Compound & Space group & System & Functional & Result & experimental value \\
\hline
rhombohedral Sn2AuCoZr2 & No. 160 & - & PW91 & me* 1.16 m_0 & - \\
orthorhombic PdPtCo2 & No. 65 & uniaxially strained by -2% along [001] & PBE & total magnetic moment per atom 1.12 Bohr magnetons per atom & - \\
NiSi2 & Fm-3m & at 16 GPa & PBEsol & volume 12.0 Å³ per atom & NiSi2 (Fm-3m) at ambient pressure: volume = 13.17 Å³/atom (diffraction) \\
rhombohedral AlVO3 & No. 148 & -4.5% equibiaxial strain in (0001), other strain components zero & PBE & N(E) within ~0.2 eV of EF 0.338 states/eV per atom; spin polarization P close to the Fermi level -89.36 %; highest spin moment of any atom 0.779 Bohr magnetons & - \\